Computed values

We ran r2SCAN+rVV10 on Cu1 F48 Ge3 S8 [C2/m] and found that its ΔE_f is -1.98 eV atom⁻¹.
We ran r2SCAN+rVV10 on Cs1 La1 Te2 [R-3m] and found that its modulus of rigidity is 15 GPa and its modulus of elasticity is 39 GPa.
When As1 O3 Sc1 [R3m] is calculated with DFT-r2SCAN, the D_calc is 3.84 g/cm3, the ΔE vs. competing phases is 29 meV per atom and the E_coh per atom is 5.62 eV atom⁻¹.
We ran r2SCAN+rVV10 on Bi5 Ga1 Zn2 [Cm] and found that its net magnetic moment μ is 0.00 μB/atom.
We ran DFT-r2SCAN on sigma-phase Nb2Pt and found that its average formation energy E_f for a vacancy set is 2.06 eV.
We ran r2SCAN+rVV10 on Bi2 Ca3 Sb1 [P6_3/mcm] and found that its bulk modulus K is 39 GPa.
We ran r2SCAN with independent particles and HSE06's gap, where absorption reaches 1 per μm on Ca2 O7 V2 [P-1] (gap: HSE06, wavelength: 589, thickness: 500) (remark: by direct transitions alone, 0.11 eV above the indirect gap) and found that its E(α = 1 μm⁻¹) is 4.67 eV.
We ran DFT-r2SCAN on the (100) surface of Ge3 Si1 Ti4 [P2_1/m] and found that its work function φ is 4.03 eV.
We ran r2SCAN+rVV10 on zincblende CdTe [F-43m] and found that its mean atomic volume is 34.8 Å³/atom. As measured, it has a volume of 34.01 Å³/atom (diffraction).
We ran DFT-r2SCAN on Ca1 Cd2 Pt1 [Cmcm] and found that its net magnetic moment μ is 0.00 μB/atom.
We ran DFT-HSE06 on Ag2 Ga1 In1 S4 [I-4] and found that its calculated band gap is 1.86 eV.
When LaRuSiN [P4/nmm] is calculated with DFT-r2SCAN, the ΔE_f is -1.22 eV atom⁻¹.
When the (100) surface of orthorhombic GeS [Pnma] is calculated with r2SCAN+rVV10, the electron affinity (semilocal DFT) is 3.67 eV and the E_vac − E_VBM (semilocal DFT) is 4.97 eV. As measured, GeS (Pnma) has an electron affinity of 4.11 eV (photoemission ionisation energy minus band gap). As measured, GeS (orthorhombic (GeS-type, Pnma)) has an ionisation energy of 5.7 eV (photoemission).
When the (113) surface of Fe5 Ni7 [P4/mmm] is calculated with DFT-r2SCAN (remark: on (113), next to Fe and Ni), the r²SCAN co-adsorption energy of adjacent H2S fragments is -2.21 eV.
We ran DFT-r2SCAN on the (01-18) surface of PrMg2Ni9 [R-3m] and found that its surface energy γ is 1.84 J m⁻².
We ran DFT-r2SCAN on the (210) surface of Cd1 Mg3 S4 [P-43m] and found that its surface energy γ is 0.85 J m⁻².